Calculated properties

PBEsol predicts that CdZnS2 (P-4m2) (+2.4% biaxial strain in the (001) plane) has a lowest optical phonon frequency at Γ (imaginary shown as negative) of 70.01 cm⁻¹.

MEAM (force field) gives wurtzite AlN (P63mc) (at 8 GPa) a lowest optical phonon frequency at Γ (imaginary shown as negative) of 196.0 cm⁻¹.

In experiments on TiB2 (P6/mmm), the formation enthalpy is -77.4 kcal/mol (298 K, oxygen bomb calorimetry). PBEsol predicts that AlB2-type TiB2 (P6/mmm) has a formation energy of -1.1 eV per atom.

PBEsol predicts that δ-Pd2Al3 has a volume per atom of 16 Å^3/atom.

PBEsol gives alpha-nickel monosulfide (P6_3/mmc, no. 194) a phonon-induced electrical resistivity parallel to the basal plane at room temperature of 52.29 micro-ohm cm, a ρc (phonon-limited, 300 K) of 28.34 micro-ohm cm, an electron-phonon coupling constant λ of 0.769 and an electronic MFP λe (T = 300 K) of 3.081 nm.

PBEsol predicts that WVSi4 (P4/mmm) has a density of states N(E) averaged over approximately EF ± 0.2 eV of 0.312 states/eV per atom, a Hill shear modulus of 175.6 GPa, an E_VRH of 411.4 GPa, a c11 of 346.7 GPa, a c12 of 155.6 GPa and a c13 of 96.82 GPa.

Experimentally, unstrained C (Fd-3m) has a volume of 5.67 Å³/atom (323 K, diffraction). MEAM (force field) gives C (carbon) (Fd-3m, no. 227) (-0.8% uniaxial strain along [001]) a volume per atom of 6 Å^3/atom.

In experiments on LiZnP (F-43m), the band gap is 2.04 eV (optical measurement at room temperature). GW (G0W0@PBE) gives half-Heusler lithium zinc phosphide a calculated band gap Eg of 1.9 eV.

Measurements on unstrained Y (P63/mmc) find a volume of 33.18 Å³/atom (diffraction). PET-OMat-S (machine-learned potential) gives hcp yttrium (+1% biaxial strain in the (0001) plane) a volume per atom of 33 Å^3/atom.

r2SCAN gives GaSb (gallium antimonide) (-1% biaxial strain in the (001) plane) a volume per atom of 29 Å^3/atom.

r2SCAN gives Ti2Ag (I4/mmm, no. 139) (+3% biaxial strain in the (001) plane) a density of states N(E) averaged over approximately EF ± 0.2 eV of 0.439 states/eV per atom, a Fermi-surface average of vF of 4.273 10⁵ m/s, an intraband plasma frequency ωp (isotropic average) of 3.660 eV, an ab-plane unscreened plasma frequency of 3.511 eV, a ħω_p,c of 3.940 eV and a direction-averaged ρλ of 17.37 10⁻¹⁶ Ω m².

PBEsol predicts that β-lead(IV) oxide (P4_2/mnm, no. 136) (remark: doubtful: the cell is unstable against strain in DFT) has a c11 of 100.4 GPa, a c12 of 150.7 GPa, a c13 of 116.3 GPa, a c33 of 262.9 GPa and a c44 of 43.93 GPa.

PBEsol predicts that MgLa (Pm-3m, no. 221) (on the lattice of MgY) has a density of states N(E) averaged over approximately EF ± 0.2 eV of 0.897 states/eV per atom, a Fermi-surface average of vF of 4.436 10⁵ m/s, an intraband plasma frequency ωp (isotropic average) of 4.563 eV and a direction-averaged ρλ of 11.87 10⁻¹⁶ Ω m².

PBEsol gives BaAu2 (P6/mmm, no. 191) (+1% biaxial strain in the (10-10) plane, other dimensions held) a density of states N(E) averaged over approximately EF ± 0.2 eV of 0.336 states/eV per atom, a Fermi-surface average of vF of 6.115 10⁵ m/s, an intraband plasma frequency ωp (isotropic average) of 4.203 eV, a direction-averaged ρλ of 23.02 10⁻¹⁶ Ω m², a strain energy Es of 1.769 meV atom⁻¹ and an average in-plane normal stress (+ tensile, − compressive) of 1.053 GPa.

PBEsol predicts that RuRhAl2 (P4/mmm, no. 123) (2 + 2 superlattice) has a density of states N(E) averaged over approximately EF ± 0.4 eV of 0.415 states/eV per atom.

As measured, unstrained ZnO (zinc blende, F-43m) has a band gap of 3.27 eV. PBE0@PBE predicts that ZnO (F-43m) (-1% biaxial strain in the (001) plane) has a calculated minimum direct band gap of 3.167 eV.

SevenNet-l3i5 (machine-learned potential) predicts that TaVN2 (P-6m2) has a c44 of 68.40 GPa, an isotropic Poisson ratio (VRH) of 0.373, a polycrystalline P-wave velocity of 6.513 km s⁻¹, an aggregate shear-wave velocity VS of 2.931 km s⁻¹ and a θD from elastic constants of 457.0 K.

r2SCAN gives TiAl (titanium aluminide) (P-3m1, no. 164) (4 + 4 superlattice) a density of states N(E) averaged over approximately EF ± 0.4 eV of 0.802 states/eV per atom.

PBEsol gives zinc-blende boron arsenide (+4.5% uniaxial strain along [111], other dimensions held) a me* of 0.32 mₑ.

In the lab, unstrained Ti (α, hcp, P63/mmc) shows a resistivity of 42 μΩ cm (293 K). PBEsol gives alpha-titanium (P6_3/mmc, no. 194) (-2.4% biaxial strain in the (0001) plane) an intrinsic resistivity at 300 K of 46 micro-ohm cm.

Experiment gives PbSe (Fm-3m) a longitudinal speed of sound of 3200 m/s (300 K, ultrasonic pulse-echo), a transverse speed of sound of 1750 m/s (300 K, ultrasonic pulse-echo) and a Debye temperature of 138 K (200 K, calorimetric). LDA gives rock-salt lead(II) selenide a polycrystalline P-wave velocity of 3.424 km s⁻¹, an aggregate shear-wave velocity VS of 1.915 km s⁻¹ and a θD from elastic constants of 210.3 K.

PBEsol predicts that NiRu (R-3m, no. 166) (on the lattice of NiCu) has an avg. NN distance rNN of 2.471 Å and a ⟨dNN⟩ (Ru site, 12-fold coordination) of 2.477 Å.

MS2 gives Nb (niobium metal) a density of states N(E) averaged over approximately EF ± 0.4 eV of 1.337 states/eV per atom.

PET-MAD-S 1.6 (machine-learned potential) predicts that Li2GeN2 (I4/mmm, no. 139) has a formation energy of -0.2 eV per atom.

r2SCAN predicts that AuPd2In (P-3m1, no. 164) has a density of states N(E) averaged over approximately EF ± 0.2 eV of 0.386 states/eV per atom, a Hill shear modulus of 24.74 GPa, an E_VRH of 69.71 GPa, a c11 of 127.2 GPa, a c12 of 109.8 GPa and a c13 of 126.3 GPa.

In experiments on GaP (F-43m), the volume is 20.24 Å³/atom (diffraction). PBE predicts that zinc-blende GaP (F-43m) has a volume per atom of 21 Å^3/atom.

PET-OMAD-S (machine-learned potential) gives PtCu (P6_3/mmc, no. 194) a formation energy of 0.4 eV per atom.

PBEsol gives CoGa3 (P4/mmm, no. 123) (on the lattice of CoAl3) a density of states N(E) averaged over approximately EF ± 0.2 eV of 0.520 states/eV per atom and a Fermi-surface average of vF of 5.935 10⁵ m/s.

In experiments on Ag (P63/mmc), the volume is 18.04 Å³/atom (diffraction). SCC-DFTB (tight binding) gives dhcp elemental silver (started as P63/mmc) a volume per atom of 19 Å^3/atom.

LAK gives ScAlN2 (P3m1, no. 156) (-1.5% biaxial strain in the (0001) plane) a calculated band gap Eg of 3.5 eV.

PBE gives hcp rhenium (-3% biaxial strain in the (10-10) plane) a density of states N(E) averaged over approximately EF ± 0.2 eV of 0.895 states/eV per atom, a strain energy Es of 58.65 meV atom⁻¹ and an average in-plane normal stress (+ tensile, − compressive) of -21.80 GPa.

When BP (F-43m) is measured, the electron mass is 0.67 m_e (zincblende, 300 K). PBEsol predicts that zinc-blende boron phosphide (F-43m, no. 216) has a me* of 0.31 mₑ.